Zn3CdSO3 in No. 6, (001)-plane biaxial strain: +1.5% / PET-OMat-S (machine-learned potential) / average volume per atom 16 Å3/atom
chromium(II) oxide in No. 131 / r²SCAN / average volume per atom 12 Å3/atom
tetragonal SrZrO3 in I4/mcm, -1.6% uniaxial strain along [001] / rigid-ion Morse (force field) / average volume per atom 14 Å3/atom; vs experiment: unstrained SrZrO3 (Pnma): volume = 13.79 Å³/atom (diffraction)
cuprite-type gold(I) oxide / PET-MAD-S 1.6 (machine-learned potential) / average volume per atom 18 Å3/atom
ZrV2Nb2N5 in Imm2 / PBEsol / average volume per atom 10 Å3/atom
TiSiC2 in R3m / optB88-vdW / average volume per atom 12 Å3/atom
Li5NCl2 in No. 166, under 6 GPa / PBEsol / average volume per atom 12 Å3/atom
ZrTiC2 in C2/m / LDA / average volume per atom 11 Å3/atom
ordered In0.2Ga0.4Al0.4Sb in No. 160 / PET-OMat-S (machine-learned potential) / average volume per atom 31 Å3/atom
Li2SrGa2 in I4/mmm / RPBE / average volume per atom 24 Å3/atom
Ti3C2Si in P63/mmc, +0.8% biaxial strain in the (0001) plane / MACE-MPA-0 (machine-learned potential) / average volume per atom 12 Å3/atom; vs experiment: unstrained Ti3C2Si (P63/mmc): volume = 12.06 Å³/atom (diffraction)
Ge3NbSe8 in No. 221, under 4.5 GPa / PBEsol / average volume per atom 21 Å3/atom
ordered K0.5Li0.5NbO3 in No. 5, (001)-plane biaxial strain: +1.6% / PET-MAD-S 1.6 (machine-learned potential) / average volume per atom 14 Å3/atom
ordered Sn0.5Ge0.5S0.25Se0.75 in No. 6, uniaxially strained by +2.4% along [100] / rev-vdW-DF2 / average volume per atom 25 Å3/atom
Ta2O5 in Pmmn, +1.5% uniaxial strain along [001] / PET-OMAD-S (machine-learned potential) / average volume per atom 14 Å3/atom; vs experiment: unstrained Ta2O5 (Pmmm): volume = 12.73 Å³/atom (diffraction)
cinnabar-type mercury selenide in No. 152, (10-10)-plane biaxial strain: +3% / MACE-MPA-0 (machine-learned potential) / average volume per atom 30 Å3/atom; vs experiment: unstrained HgSe (F-43m): volume = 27.98 Å³/atom (diffraction)
cubic perovskite MoPbO3 in No. 221 / SevenNet-0 (machine-learned potential) / average volume per atom 14 Å3/atom
Ga4InN5 in R-3m / GFN1-xTB (tight binding) / average volume per atom 12 Å3/atom
VHf3CN3 in No. 38, AFM, alternating (001) planes / PBE / average volume per atom 11 Å3/atom
ordered In0.5Sc0.5N in No. 156 / PBE / average volume per atom 15 Å3/atom
ZnPbSe2 in No. 187, under 2 GPa / rev-vdW-DF2 / average volume per atom 29 Å3/atom
ordered Sn0.5Si0.5C in No. 156, P3m1 configuration, 12% heteroatomic pairs / PBE / average volume per atom 13 Å3/atom
Mo in Im-3m, at 5 GPa / r²SCAN+rVV10 / average volume per atom 15 Å3/atom; vs experiment: Mo (Im-3m) at ambient pressure: volume = 15.57 Å³/atom (diffraction)
PbHfN2 in P4/nmm / PBEsol / average volume per atom 16 Å3/atom